DFT results

Ca4N2HCl (R-3m); DFT-r2SCAN; static dielectric constant: 14
CaMg5P4 (P-3m1); PBEsol+D3; calculated band gap: 1.1 eV
Ga5AlN6 (Cmmm); DFT-r2SCAN; electron effective mass: 0.24 electron masses
NaAsTi2O6 (C2/m); DFT-r2SCAN; hole mass (harmonic mean over directions): 1.382 m_e
Mn4Ru2AlGa5 (I4mm); DFT-PBEsol (remark: not the ground state; doubtful: it relaxed to a cell whose proportions differ from the given one's by over 8%); magnetic moment: 0.7 μB per atom
NaCsTe (F-43m); DFT-PBEsol; hole mass (harmonic mean over directions): 2.570 m_e; elastic constant C11: 22.79 GPa; elastic constant C12: 9.56 GPa; elastic constant C44: -4.09 GPa
stannite Cu2ZnGeSe4 (I-42m), -2.4% uniaxial strain along [100]; DFT-HSE06; volume: 22 Å³ per atom; vs observed: unstrained Cu2ZnGeSe4 (I-42m): volume = 21.73 Å³/atom (diffraction)
Zn5S2SeTe2 (Cm), -1% biaxial strain in the (001) plane; Stillinger-Weber (force field); volume: 24 Å³ per atom
AuAg (R-3m); LDA (VWN); density of states within about 0.2 eV of the Fermi level: 0.278 states/eV per atom; mean Fermi velocity: 13.31 10⁵ m/s; Drude plasma energy (mean over directions): 8.661 eV; Drude plasma energy (in the basal plane): 8.841 eV; Drude plasma energy (along c): 8.289 eV; resistivity times mean free path, ρλ (mean over directions): 8.801 10⁻¹⁶ Ω m²; vs observed: Au0.5Ag0.5 (alloy, Fm-3m): plasma energy = 9.02 eV (film, Drude term of a Drude plus two-critical-point model)
Mo2AlSb3 (P-4m2); DFT-r2SCAN; resistivity times mean free path, ρλ (mean over directions): 33.35 10⁻¹⁶ Ω m²; resistivity times mean free path, ρλ (in the basal plane): 28.44 10⁻¹⁶ Ω m²; resistivity times mean free path, ρλ (along c): 50.94 10⁻¹⁶ Ω m²
CaAg2P (Cm); PET-OMat-S (machine-learned potential); lowest optical phonon at the zone centre (negative if imaginary): 50.88 cm⁻¹
Zr2SiGeO8 (I-4m2); DFT-HSE06; formation energy: -3.0 eV per atom
Sr4Sb2O (I4mm); DFT-r2SCAN; lowest optical phonon at the zone centre (negative if imaginary): 56.41 cm⁻¹; mean electronic relative permittivity: 7.155; long-wavelength refractive index (mean over directions): 2.675
ScAsO4 (P21/c); mTASK; hole mass (harmonic mean over directions): 2.093 m_e
CsNaCdS2 (I-4m2); DFT-HSE06; formation energy: -1.1 eV per atom
Mo2IrRh (P4/mmm), +0.8% biaxial strain in the (001) plane; optB88-vdW; density of states within about 0.2 eV of the Fermi level: 0.560 states/eV per atom; mean Fermi velocity: 6.616 10⁵ m/s; energy relative to the unstrained cell: 2.763 meV/atom; mean in-plane stress, positive in tension: 3.777 GPa